DFT results

compound; symmetry; system; method; result; expt.
CoNiS4; P2_1/c; double counting: fixed, kelvin: 600; PBEsol+DMFT at 600 K with a fixed double counting, paramagnetic; "paramagnetic DMFT band gap 0.0 eV; ratio of the DMFT effective mass to the band mass 2.2; DMFT Sommerfeld coefficient C_el/T per formula unit 25.9 mJ/(mol K²); maximum persistent local magnetic moment along one axis in the paramagnetic state (DMFT) 0.7 μ_B; largest single-axis instantaneous local moment from dynamical mean-field theory 1.50 μ_B"; -
Co4InY; F-43m; double counting: fixed, kelvin: 600; PBEsol+DMFT at 600 K with a fixed double counting, paramagnetic; "paramagnetic DMFT band gap 0.0 eV; ratio of the DMFT effective mass to the band mass 2.3; DMFT Sommerfeld coefficient C_el/T per formula unit 89.1 mJ/(mol K²); maximum persistent local magnetic moment along one axis in the paramagnetic state (DMFT) 0.7 μ_B; largest single-axis instantaneous local moment from dynamical mean-field theory 1.57 μ_B"; -
Co2O4Si; I-42d; double counting: following, kelvin: 600; PBEsol+DMFT at 600 K, paramagnetic; "paramagnetic DMFT band gap 4.7 eV; maximum persistent local magnetic moment along one axis in the paramagnetic state (DMFT) 2.9 μ_B; largest single-axis instantaneous local moment from dynamical mean-field theory 2.90 μ_B"; -
CaFe2O4; C2/c; double counting: following, kelvin: 600; PBEsol+DMFT at 600 K, paramagnetic; "paramagnetic DMFT band gap 3.8 eV; maximum persistent local magnetic moment along one axis in the paramagnetic state (DMFT) 4.7 μ_B; largest single-axis instantaneous local moment from dynamical mean-field theory 4.75 μ_B"; CaFe2O4 (orthorhombic, Pnma): band gap 1.9 eV
Be2CoIr; Fm-3m; double counting: fixed, kelvin: 600; PBEsol+DMFT at 600 K with a fixed double counting, paramagnetic; "paramagnetic DMFT band gap 0.0 eV; ratio of the DMFT effective mass to the band mass 1.5; DMFT Sommerfeld coefficient C_el/T per formula unit 14.0 mJ/(mol K²); maximum persistent local magnetic moment along one axis in the paramagnetic state (DMFT) 0.4 μ_B; largest single-axis instantaneous local moment from dynamical mean-field theory 1.38 μ_B"; -
Ni4SnY; F-43m; double counting: following, kelvin: 600; PBEsol+DMFT at 600 K, paramagnetic; "paramagnetic DMFT band gap 0.0 eV; ratio of the DMFT effective mass to the band mass 1.2; DMFT Sommerfeld coefficient C_el/T per formula unit 12.6 mJ/(mol K²); maximum persistent local magnetic moment along one axis in the paramagnetic state (DMFT) 0.1 μ_B; largest single-axis instantaneous local moment from dynamical mean-field theory 0.90 μ_B"; -
Co4NaSe4; Cmmm; double counting: fixed, kelvin: 600; PBEsol+DMFT at 600 K with a fixed double counting, paramagnetic; "paramagnetic DMFT band gap 0.0 eV; ratio of the DMFT effective mass to the band mass 2.3; DMFT Sommerfeld coefficient C_el/T per formula unit 87.4 mJ/(mol K²); maximum persistent local magnetic moment along one axis in the paramagnetic state (DMFT) 1.0 μ_B; largest single-axis instantaneous local moment from dynamical mean-field theory 1.74 μ_B"; -
Ni3V3S8; Cm; double counting: fixed, kelvin: 600; PBEsol+DMFT at 600 K with a fixed double counting, paramagnetic; "paramagnetic DMFT band gap 0.0 eV; ratio of the DMFT effective mass to the band mass 1.9; DMFT Sommerfeld coefficient C_el/T per formula unit 50.3 mJ/(mol K²); maximum persistent local magnetic moment along one axis in the paramagnetic state (DMFT) 1.0 μ_B; largest single-axis instantaneous local moment from dynamical mean-field theory 2.05 μ_B"; -
Co7Al; Im-3m; double counting: fixed, kelvin: 600; PBEsol+DMFT at 600 K with a fixed double counting, paramagnetic; "paramagnetic DMFT band gap 0.0 eV; ratio of the DMFT effective mass to the band mass 3.2; DMFT Sommerfeld coefficient C_el/T per formula unit 281.5 mJ/(mol K²); maximum persistent local magnetic moment along one axis in the paramagnetic state (DMFT) 1.3 μ_B; largest single-axis instantaneous local moment from dynamical mean-field theory 1.75 μ_B"; -
corundum-type Ti2O3; R-3c; double counting: following, kelvin: 600; PBEsol+DMFT at 600 K, paramagnetic; "paramagnetic DMFT band gap 0.0 eV; ratio of the DMFT effective mass to the band mass 1.4; DMFT Sommerfeld coefficient C_el/T per formula unit 7.1 mJ/(mol K²); maximum persistent local magnetic moment along one axis in the paramagnetic state (DMFT) 0.2 μ_B; largest single-axis instantaneous local moment from dynamical mean-field theory 1.33 μ_B"; Ti2O3 (corundum, R-3c): band gap 0.2 eV (optical conductivity)
Co6LaNi4Y; P6/mmm; double counting: fixed, kelvin: 600; PBEsol+DMFT at 600 K with a fixed double counting, paramagnetic; "paramagnetic DMFT band gap 0.0 eV; ratio of the DMFT effective mass to the band mass 2.2; DMFT Sommerfeld coefficient C_el/T per formula unit 169.3 mJ/(mol K²); maximum persistent local magnetic moment along one axis in the paramagnetic state (DMFT) 0.8 μ_B; largest single-axis instantaneous local moment from dynamical mean-field theory 1.61 μ_B"; -
As2Fe4Zr; P4_2/mnm; double counting: fixed, kelvin: 600; PBEsol+DMFT at 600 K with a fixed double counting, paramagnetic; "paramagnetic DMFT band gap 0.0 eV; ratio of the DMFT effective mass to the band mass 2.7; DMFT Sommerfeld coefficient C_el/T per formula unit 104.8 mJ/(mol K²); maximum persistent local magnetic moment along one axis in the paramagnetic state (DMFT) 1.2 μ_B; largest single-axis instantaneous local moment from dynamical mean-field theory 2.11 μ_B"; -
Cr3Ge3HfTi2; Pnma; -; PBEsol+DMFT at 600 K with a fixed double counting, paramagnetic; "paramagnetic DMFT band gap 0.0 eV; ratio of the DMFT effective mass to the band mass 1.9; DMFT Sommerfeld coefficient C_el/T per formula unit 38.8 mJ/(mol K²); instantaneous on-site magnetic moment m_inst (DMFT) 2.42 μ_B; DMFT persistent local moment 1.2 μ_B"; -
Fe2Ir; P-3m1; double counting: fixed, kelvin: 600; PBEsol+DMFT at 600 K with a fixed double counting, paramagnetic; "paramagnetic DMFT band gap 0.0 eV; maximum persistent local magnetic moment along one axis in the paramagnetic state (DMFT) 2.5 μ_B; largest single-axis instantaneous local moment from dynamical mean-field theory 2.74 μ_B"; -
K3NiO3; C2/m; double counting: following, kelvin: 600; PBEsol+DMFT at 600 K with no U on the anions, paramagnetic; "paramagnetic DMFT band gap 0.6 eV; maximum persistent local magnetic moment along one axis in the paramagnetic state (DMFT) 2.1 μ_B; largest single-axis instantaneous local moment from dynamical mean-field theory 2.21 μ_B"; -
BeCo2Ni3; P4/mmm; double counting: fixed, kelvin: 600; PBEsol+DMFT at 600 K with a fixed double counting, paramagnetic; "paramagnetic DMFT band gap 0.0 eV; ratio of the DMFT effective mass to the band mass 2.4; DMFT Sommerfeld coefficient C_el/T per formula unit 99.4 mJ/(mol K²); maximum persistent local magnetic moment along one axis in the paramagnetic state (DMFT) 1.1 μ_B; largest single-axis instantaneous local moment from dynamical mean-field theory 1.70 μ_B"; -